Calculated properties

At the MACE-MPA-0 (machine-learned potential) level, SnPb5Se5Te (P2/m) (at 3 GPa) shows an average volume per atom of 29 Å^3/atom.
At the PBEsol level, MgPd3 (#59) shows an average volume per atom of 15 Å^3/atom.
At the r2SCAN level, Hf3Ir2PdZnIn2 (Amm2) shows an average volume per atom of 18 Å^3/atom.
At the MACE-MPA-0 (machine-learned potential) level, ReO3-type scandium trifluoride shows an average volume per atom of 17 Å^3/atom. Experimentally, it has a volume of 16.15 Å³/atom (300 K, diffraction).
At the GFN1-xTB (tight binding) level, SnSi3 (#115) shows an average volume per atom of 24 Å^3/atom.
According to r2SCAN+D3(BJ), WMoSe4 (#6) has an average volume per atom of 21 Å^3/atom.
At the PBEsol level, PtIn2GeO6 (#146) shows an average volume per atom of 12 Å^3/atom.
According to r2SCAN, TiW2Mn (#129) (-1.2% (001) biaxial strain) has an average volume per atom of 14 Å^3/atom.
According to r2SCAN, Ag3Pd3InSb (#44) (+1.2% (010) biaxial strain) has an average volume per atom of 18 Å^3/atom.
According to PBEsol, Ga2AlAs3 (#36) (-0.5% [100] uniaxial strain) has an average volume per atom of 23 Å^3/atom.
At the PBEsol level, La4Bi3Te (#13) (+0.5% (100) biaxial strain) shows an average volume per atom of 35 Å^3/atom.
According to EAM (force field), Ta4Au (#69) (+1.6% (001) biaxial strain) (remark: doubtful: it relaxed to a cell whose proportions differ from the given one's by over 8%) has an average volume per atom of 18 Å^3/atom.